Computed values

We ran r2SCAN+rVV10 on super-Cmcm InSb and found that its V/N is 27.9 Å³/atom. In the lab, InSb (F-43m) shows a volume of 33.85 Å³/atom (diffraction). When samarium copper phosphide (SmCuP₂) in I4/mmm, tetragonal is calculated with DFT-PBE, the V/N is 17.7 Å³/atom. Measurements on SmCuP2 (I4/mmm) find a volume of 17.90 Å³/atom (diffraction). We ran r2SCAN+rVV10 on orthorhombic LaTaO₄ and found that its V/N is 13.5 Å³/atom. In experiments on it, the volume is 13.72 Å³/atom (diffraction). When Na₃CuSeCl₂ in P6₃/mmc, hexagonal is calculated with r2SCAN+rVV10, the V/N is 21.0 Å³/atom. We ran DFT-r2SCAN on thulium gold nitride (Tm₃AuN) in Cmcm, orthorhombic and found that its V/N is 20.1 Å³/atom. When ramsdellite TiO₂ in Pnma, orthorhombic is calculated with r2SCAN+rVV10, the V/N is 11.1 Å³/atom. In experiments on it, the volume is 11.43 Å³/atom (diffraction). When barium cobalt oxide (BaCo₂O₃) in Cmc2₁, orthorhombic is calculated with r2SCAN+U+rVV10, the V/N is 14.8 Å³/atom. We ran DFT-r2SCAN on cerium ruthenium boride (CeRu₄B₄) in P4₂/nmc, tetragonal and found that its V/N is 11.7 Å³/atom. We ran r2SCANh on sodium copper cobalt oxide (NaCuCo₂O₄) in P3̄m1, trigonal and found that its V/N is 9.5 Å³/atom. When VO in C2/m is calculated with r2SCAN+U, the V/N is 10.0 Å³/atom. Experimentally, VO (Fm-3m) has a volume of 8.74 Å³/atom (diffraction). When barium chromium iridium phosphide (BaCrIr₅P₂) in P4/mmm, tetragonal is calculated with DFT-r2SCAN, the V/N is 17.0 Å³/atom. When SmBiPo in P4/nmm, tetragonal is calculated with r2SCAN+rVV10, the V/N is 31.7 Å³/atom.